Computed values

GGA-PBEsol run on Ti2Rh3Ga [C2/m, monoclinic] finished: atomic volume = 14.1 Å^3/atom
r2SCAN meta-GGA run on Hf5Ge3Si2O20 [I-4, tetragonal] finished: magnetization M = 0.00 Bohr magnetons per atom
r2SCAN+rVV10 run on RaSnO3 [P63/mmc, hexagonal] finished: shear modulus = 83 GPa, E = 208 GPa
GGA-PBEsol run on LaTi3TaN5 [Pmmn, orthorhombic] finished: formation enthalpy = -1.66 eV atom⁻¹
r2SCAN meta-GGA run on Zr7Ni8RuAs8 [Pm, monoclinic] (remark: the magnetic order is undecided) finished: magnetization M = 0.04 Bohr magnetons per atom
r2SCAN meta-GGA run on lead dioxide [I41/amd, tetragonal] finished: atomic volume = 16.0 Å^3/atom [measured: PbO2 (P42/mnm): volume 13.88 Å³/atom (diffraction)]
the study of adsorption in HSE06+D4 (starting from r2SCAN+rVV10's structures) run on Ac2MgZrTe6 [P21/c, monoclinic], (10-1) facet, slab: large finished: adsorption energy E_ads of CO calculated using HSE06 with the D4 dispersion correction = -0.57 eV
r2SCAN meta-GGA run on SrGdSiN3 [Cmce, orthorhombic] finished: atomic volume = 13.9 Å^3/atom
HSE06 hybrid DFT run on double perovskite calcium orthotellurate finished: atomic volume = 13.0 Å^3/atom
r2SCANh run on ScAl3C3 [P63/mmc] finished: magnetization M = 0.00 Bohr magnetons per atom
r2SCAN+rVV10 run on Mg3HfO2(BO3)2 [P21/c, monoclinic] finished: calculated density = 4.80 g/cm³, E_hull (compound itself excluded from the hull) = 9 meV atom⁻¹, cohesive energy Ec = 6.51 eV atom⁻¹
r2SCAN meta-GGA run on NiPtSi2 [P21/m, monoclinic], (111) facet, spin polarisation off finished: work function = 4.90 eV
r2SCAN meta-GGA run on rocksalt indium nitride [Fm-3m, cubic] finished: calculated density = 8.48 g/cm³, cohesive energy Ec = 3.52 eV atom⁻¹ [measured: InN (P63mc): cohesive energy 3.86 eV per atom (heats of formation); InN (hexagonal, P63mc): density 6.88 g/cm³ (298 K)]
r2SCAN meta-GGA run on hafnium(IV) nitride [P63/m, hexagonal], (10-11) facet (remark: perhaps lowered by a distortion) finished: surface energy γ = 1.51 J m⁻²
HSE06 hybrid DFT run on BeAl2SiP4 [Pc, monoclinic] finished: atomic volume = 18.5 Å^3/atom
r2SCAN meta-GGA run on V19Te16 [Pm, monoclinic], (20-1) facet, slab: large finished: DFT-r2SCAN adsorption energy of atomic hydrogen = -0.94 eV
r2SCAN meta-GGA run on CsLaTa2O7 [Pmc21, orthorhombic], (100) facet finished: ionization potential = 4.61 eV
r2SCAN meta-GGA run on Ta4Co3Au2 [I4/mcm, tetragonal] (remark: the magnetic order is undecided) finished: magnetization M = 0.00 Bohr magnetons per atom
r2SCAN meta-GGA run on BaSi2S5 [Fd-3m, cubic] finished: formation enthalpy = -1.28 eV atom⁻¹
r2SCAN+rVV10 run on Cs2Te2 [Pbam, orthorhombic], (110) facet finished: surface energy γ = 0.30 J m⁻²
r2SCAN meta-GGA run on NaOH·H2O [Pbca, orthorhombic] finished: calculated density = 1.80 g/cm³, E_hull (compound itself excluded from the hull) = 10 meV atom⁻¹, cohesive energy Ec = 3.55 eV atom⁻¹ [measured: density 1.72 g/cm³ (orthorhombic)]
r2SCAN+rVV10 run on VO2F·H2O [P1, triclinic] finished: atomic volume = 10.0 Å^3/atom
HSEsol run on Ba24Sb7(BO3)8F [Cm, monoclinic] finished: formation enthalpy = -2.49 eV atom⁻¹
r2SCAN meta-GGA run on Y3InO6 [R-3], (12-32) surface finished: surface energy γ = 1.47 J m⁻²